Benchmark for Zn2NBr (Pna21)

Band gap: calculated: vdW-DF-cx 2.16 eV; r2SCAN+rVV10 2.49 eV; GGA-PBEsol 1.99 eV; r²SCAN 2.54 eV; SOGGA 1.97 eV; HISS+SOC 3.99 eV; LDA 1.97 eV; HSE 3.35 eV; TASK 3.35 eV; DD-r2SCANH with spin-orbit coupling 3.94 eV | lab: 3.28 eV